DFT results

SiIn [I-4m2] was studied in r²SCAN+D3(BJ) (remark: doubtful: it includes the strain energy of another functional's geometry), where its ΔEf equals 0.4 eV/atom.
Within DFT-r2SCAN, CrO [P4_2/mmc] (+1.6% isotropic strain within the (001) plane) (remark: doubtful) is found to have a directional harmonic mean hole mass ⟨1/mh*⟩⁻¹ of 5.707 mₑ.
Within MACE-MPA-0 (machine-learned potential), Mg2GeSiN4 [Pc] is found to have a lowest optical-branch frequency at the BZ center (negative for an imaginary mode) of 163.5 cm⁻¹.
Within DFT-PBE, SnGeSc4Te8 [C222] (+3% isotropic strain within the (001) plane) is found to have a mean atomic volume of 31 Å^3/atom.
In the lab, Mn2LaSi2 (I4/mmm) shows a volume of 17.96 Å³/atom (diffraction). Within DFT-PBEsol, Mn2LaSi2 [I4/mmm] is found to have a mean atomic volume of 16 Å^3/atom.
CoYO3 [R3c] was studied in DFT-PBE (remark: doubtful), where its directional harmonic mean hole mass ⟨1/mh*⟩⁻¹ equals 2.962 mₑ.
SnHfS4 [P2_1/c] was studied in DFT-PBE (remark: doubtful: the gap is so narrow that the bands may be inverted), where its directional harmonic mean hole mass ⟨1/mh*⟩⁻¹ equals 0.409 mₑ.
Measurements on ZnAu (Pm-3m) find a volume of 15.58 Å³/atom (diffraction). beta′-ZnAu was studied in CHGNet 0.3.0 (machine-learned potential), where its mean atomic volume equals 16 Å^3/atom.